{"compound": "HfCuNi", "space_group": "I4mm", "method": "r2SCAN+rVV10", "product of resistivity and electron mean free path in the ab plane [10⁻¹⁶ Ω m²]": 12.72, "ρ_0λ along c [10⁻¹⁶ Ω m²]": 17.55}
{"compound": "SiSSe", "space_group": "Ima2", "method": "rVV10", "remark": "doubtful: it relaxed to a cell whose proportions differ from the given one's by over 8%; without LO-TO splitting", "highest-frequency Γ mode without LO–TO splitting [1/cm]": 550}
{"compound": "Hf4CN3", "space_group": "P-3m1", "system": "fixed Nb4CN3 cell", "method": "DFT-PBEsol", "ab-plane electron-phonon resistivity at 300 K [micro-ohm cm]": 20.18, "phonon-limited electrical resistivity ρ_c at 300 K [micro-ohm cm]": 8.922, "dimensionless electron–phonon coupling λ_el-ph": 0.388, "electron MFP at 300 K [nm]": 9.136}
{"compound": "Zr2Co", "space_group": "I4/mcm", "method": "DFT-r2SCAN", "a-axis length [angstrom]": 6.295, "c-axis lattice parameter [angstrom]": 5.566, "mass per unit volume [g/cm³]": 7.268, "mean nearest-neighbour distance [angstrom]": 2.708, "experiment": "a = 6.366, c = 5.477 Å (tetragonal, X-ray diffraction)"}
{"compound": "Ba4As", "space_group": "Pm-3m", "method": "DFT-PBEsol", "density of states within about 0.2 eV of the Fermi energy [states/eV per atom]": 1.419, "isotropic shear modulus μ (Hill approximation) [GPa]": 9.17, "E_VRH [GPa]": 23.33, "c11 [GPa]": 40.20, "c12 [GPa]": 5.49, "c44 [GPa]": 5.81}
{"compound": "ZrCu2Ga", "space_group": "Fm-3m", "system": "-0.75% [111] uniaxial strain", "method": "DFT-r2SCAN", "density of states within about 0.2 eV of the Fermi energy [states/eV per atom]": 0.279, "average Fermi velocity [10⁵ m/s]": 7.933, "strain energy E_s [meV atom⁻¹]": 0.413, "stress along the uniaxial loading direction (positive for tension) [GPa]": -1.266}
{"compound": "SrZrN2", "space_group": "P4/nmm", "method": "HSEsol", "calculated band-gap energy [eV]": 2.23}
{"compound": "Pt5Au", "space_group": "P4/mmm", "system": "under 10 GPa", "method": "DFT-r2SCAN", "a-axis length [angstrom]": 2.777, "c-axis lattice parameter [angstrom]": 11.73, "mass per unit volume [g/cm³]": 21.52, "mean nearest-neighbour distance [angstrom]": 2.748, "smallest first-neighbour distance of platinum [angstrom]": 2.739, "longest Pt bond length in the first coordination shell [angstrom]": 2.827}
{"compound": "HfGe2", "space_group": "P6_222", "method": "DFT-PBEsol", "density of states within about 0.2 eV of the Fermi energy [states/eV per atom]": 0.362}
{"compound": "Cs2KRbAu4Se4", "space_group": "Imm2", "method": "DFT-HSE06", "heat of formation [eV atom⁻¹]": -0.83}
{"compound": "ScAl3Ga2N6", "space_group": "P3m1", "method": "DD-RSH-CAM", "calculated minimum direct band gap [eV]": 4.969}
{"compound": "CoPt8", "space_group": "I4/mmm", "system": "(001)-plane biaxial strain: +1.5%, cell clamped out of plane", "method": "DFT-r2SCAN", "mean nearest-neighbour distance [angstrom]": 2.750, "smallest first-neighbour distance of platinum [angstrom]": 2.735, "longest Pt bond length in the first coordination shell [angstrom]": 2.881}
{"compound": "La3Bi6SbAs2", "space_group": "C2/m", "system": "under biaxial strain of +1% in the (010) plane", "method": "DFT (LDA)", "density of states within about 0.4 eV of the Fermi energy [states/eV per atom]": 0.568}
{"compound": "Mn2RhGe", "space_group": "P4/mmm", "method": "DFT-PBEsol", "heat of formation [eV atom⁻¹]": -0.19}
{"compound": "MgZn3Se3Te", "space_group": "Amm2", "system": "-3% biaxial strain in the (001) plane", "method": "DFT (LDA)", "strain energy E_s [meV atom⁻¹]": 10.19, "average of the two in-plane principal stresses (tension taken as positive) [GPa]": -2.298}
{"compound": "SeOF2", "space_group": "P2_1/m", "system": "under 3 GPa", "method": "rVV10", "volume per atom [Å³/atom]": 13.7, "experiment": "SeOF2 (Pca21) at ambient pressure: volume = 16.44 Å³/atom (diffraction)"}
{"compound": "cubic CsCdCl3", "space_group": "Pm-3m", "method": "DFT-r2SCAN", "a-axis length [angstrom]": 5.260, "mass per unit volume [g/cm³]": 4.013, "mean nearest-neighbour distance [angstrom]": 2.848, "smallest first-neighbour distance of chlorine [angstrom]": 2.630, "longest Cl bond length in the first coordination shell [angstrom]": 2.630, "experiment": "a = 5.2 Å (diffraction); CsCdCl3 (P63/mmc): density = 3.96 g/cm³ (single crystal, measured density)"}
{"compound": "Ti4C3N", "space_group": "Cmmm", "method": "DFT-PBEsol", "dimensionless electron–phonon coupling λ_el-ph": 0.340, "electron MFP at 300 K [nm]": 10.71}
{"compound": "Ba2MgTe2Cl2", "space_group": "I4/mmm", "method": "TASK", "effective mass of electrons [mₑ]": 0.56}
{"compound": "Ba3CoN2O", "space_group": "P4/mmm", "method": "DFT-HSE06", "remark": "without LO-TO splitting", "highest-frequency Γ mode without LO–TO splitting [1/cm]": 733}
{"compound": "Ti3CuAl2", "space_group": "P2/m", "method": "DFT-PBEsol", "heat of formation [eV atom⁻¹]": -0.30}
{"compound": "HfSe2", "space_group": "Pbca", "method": "DFT-PBEsol", "calculated band-gap energy [eV]": 0.58, "experiment": "HfSe2 (P-3m1): band gap = 1.0 eV (295 K, scanning tunnelling spectroscopy)"}
{"compound": "Y2CuPt", "space_group": "Fm-3m", "method": "N12-SX", "density of states within about 0.2 eV of the Fermi energy [states/eV per atom]": 0.449, "average Fermi velocity [10⁵ m/s]": 7.773}
{"compound": "Zn2Si2PAs3", "space_group": "C2", "method": "DFT-HSE06", "calculated minimum direct band gap [eV]": 1.821}
{"compound": "TiRuFeGe", "space_group": "F-43m", "system": "+3% strain along [001], no Poisson relaxation", "method": "DFT-r2SCAN", "frequency of the lowest Γ-point optical mode (negative values denote imaginary frequencies) [1/cm]": 203.1}
{"compound": "InGa3P4", "space_group": "Pm", "system": "at 1.5 GPa", "method": "PBE0", "volume per atom [Å³/atom]": 21.2}
{"compound": "NiS2", "space_group": "P-3m1", "system": "on the lattice of NiSe2", "method": "rVV10", "frequency of the lowest Γ-point optical mode (negative values denote imaginary frequencies) [1/cm]": 179.1}
{"compound": "BeCdSe2", "space_group": "I-42d", "method": "DFT-PBEsol", "frequency of the lowest Γ-point optical mode (negative values denote imaginary frequencies) [1/cm]": 57.73, "relative permittivity ε_r (electronic contribution, averaged over directions)": 6.986, "mean phonon thermal conductivity κ_ph at a temperature of 300 K [W/mK]": 7.541, "κ_lat ⊥ c at 300 K [W/mK]": 7.957, "lattice thermal conductivity parallel to c (300 K) [W/mK]": 6.709, "average lattice thermal conductivity of the isotopically pure crystal at 300 K [W/mK]": 7.782}
{"compound": "VRuF6", "space_group": "R-3", "method": "r2SCAN+rVV10", "net magnetization [μ_B/atom]": 0.12}
{"compound": "In5P4Sb", "space_group": "Imm2", "system": "under biaxial strain of -1.2% in the (100) plane", "method": "DFT-r2SCAN", "strain energy E_s [meV atom⁻¹]": 3.052, "average of the two in-plane principal stresses (tension taken as positive) [GPa]": -1.502}
{"compound": "GeCu2O4", "space_group": "C2/c", "system": "-1.2% [100] uniaxial strain", "method": "DFT-r2SCAN", "volume per atom [Å³/atom]": 10.8}
{"compound": "TiNiGa", "space_group": "P-62m", "system": "under biaxial strain of +0.5% in the (10-10) plane", "method": "r2SCAN+SOC", "volume per atom [Å³/atom]": 13.7, "experiment": "unstrained TiNiGa (P-62m): volume = 14.08 Å³/atom (diffraction)"}